Simulation summary

Q: What does r2SCAN+D3(BJ)-ATM give for ordered HfPtGe0.5Sn0.5 [No. 160]?
A: The static dielectric constant is 18.8.

Q: What does DFT (r2SCAN) give for zinc-blende CdS [No. 216]?
A: The static dielectric constant is 9.1.
Experiment gives CdS (P63mc) a static permittivity of 9.1.

Q: What does DFT (r2SCAN) give for K2 Sn1 Sr1 Te4 [No. 121] (remark: doubtful)?
A: The static dielectric constant is 10.4.

Task: estimate the DFT (PBEsol) result for Al2 As1 B1 P2 [No. 119] (remark: doubtful).
Answer: static dielectric constant 12.1

Q: What does DFT (r2SCAN) give for Rb1 Sc1 Te2 [No. 194]?
A: The static dielectric constant is 13.8.

Task: estimate the DFT (PBEsol) result for Ba1 O6 Pb1 S1 [No. 149].
Answer: static dielectric constant 15.5

Task: estimate the DFT (r2SCAN) result for ordered Al1.5Ga0.5SSe2 [No. 8].
Answer: static dielectric constant 6.8

Task: estimate the r2SCAN+D4 result for ordered MgIn1.5Ga0.5O4 [No. 166] ((11-20) biaxial strain, ε = -3.6%).
Answer: static dielectric constant 9.0

Task: estimate the r2SCAN+D3(BJ)-ATM result for Al3 As1 B1 P3 [No. 25] (remark: doubtful).
Answer: static dielectric constant 10.2

Task: estimate the DFT (r2SCAN) result for In1 S1 [No. 58].
Answer: static dielectric constant 13.6

Q: What does DFT (r2SCAN) give for CdZnGeSe4 [I-4] (+2.4% uniaxial strain along [100]) (remark: doubtful)?
A: The static dielectric constant is 10.3.

Q: What does DFT (r2SCAN) give for CsNO3 [Pmmn] (+1% biaxial strain in the (100) plane)?
A: The static dielectric constant is 5.8.
In experiments on unstrained CsNO3 (phase not stated), the static permittivity is 9.4 (single crystal, along a, 298 K, at 500 kHz).

Q: What does DFT (PBEsol) give for Ca2 O8 Sn3 [No. 12] (under uniaxial strain of +2% in the [010] direction, other dimensions fixed)?
A: The static dielectric constant is 10.1.

Task: estimate the DFT (r2SCAN) result for Al1 La1 Li2 O4 [No. 121] (biaxially strained by +2.4% in the (110) plane, cell otherwise fixed).
Answer: static dielectric constant 16.0

Task: estimate the DFT (r2SCAN) result for Mg1 N1 O1 Y1 [No. 26].
Answer: static dielectric constant 13.3

Q: What does DFT (r2SCAN) give for Be3 Se5 Zn2 [No. 160]?
A: The static dielectric constant is 8.4.

Q: What does DFT (PBEsol) give for Lu1 Rb2 S4 Sc1 [No. 10]?
A: The static dielectric constant is 13.7.

Task: estimate the SG4 result for alpha-quartz GeO2 [No. 152] (biaxially strained by +3% in the (0001) plane, cell otherwise fixed).
Answer: static dielectric constant 6.1
When unstrained GeO2 (phase not stated) is measured, the static permittivity is 7.44 (in the basal plane, 298 K, infrared).

Task: estimate the DFT (PBEsol) result for Li2 Lu1 Se4 Y1 [No. 10].
Answer: static dielectric constant 18.4

Task: estimate the DFT (PBEsol) result for C2 Cu1 K1 [No. 12] (remark: doubtful: it relaxed to a cell whose proportions differ from the given one's by over 8%).
Answer: static dielectric constant 6.6

Task: estimate the DFT-LDA result for Ba2 Br1 H3 [No. 164].
Answer: static dielectric constant 10.7

Q: What does DFT (PBEsol) give for ordered Zn0.5Cd0.5S0.25Te0.75 [No. 5] (remark: doubtful)?
A: The static dielectric constant is 11.7.

Q: What does DFT (PBEsol) give for La3 S2 Se1 Te3 Tl3 [No. 8]?
A: The static dielectric constant is 20.0.

Q: What does DFT (r2SCAN) give for Ga1 S1 [No. 58]?
A: The static dielectric constant is 10.2.
Measurements on Ga1 S1 (P63/mmc) find a static permittivity of 8.63 (average over crystal directions).

Q: What does PBEsol+D3(BJ) give for H6 Na1 Os1 Sc1 [No. 216]?
A: The static dielectric constant is 14.8.

Task: estimate the DFT (PBEsol) result for O6 Sc1 Y3 [No. 148] (uniaxially strained by -2% along [11-20]).
Answer: static dielectric constant 13.5

Q: What does SG4 give for Al1 Cs1 Te2 [No. 140]?
A: The static dielectric constant is 8.7.

Task: estimate the DFT (PBEsol) result for Cu4ZrS4 [I-42m] (+0.8% biaxial strain in the (110) plane).
Answer: static dielectric constant 10.4

Task: estimate the DFT (PBEsol) result for 15R-ZnS [No. 160] (under uniaxial strain of -4.5% in the [1-100] direction, other dimensions fixed).
Answer: static dielectric constant 8.5
As measured, unstrained ZnS (β, F-43m) has a static permittivity of 8.3.

Q: What does DFT (PBEsol) give for Al1 Cl5 Cs2 [No. 123]?
A: The static dielectric constant is 16.4.

Task: estimate the DFT (r2SCAN) result for At2 Cd1 [No. 122].
Answer: static dielectric constant 7.4

Q: What does DFT (PBEsol) give for B-type Y2O3?
A: The static dielectric constant is 21.8.
In experiments on Y2O3 (Ia-3), the static permittivity is 15 (approximate value).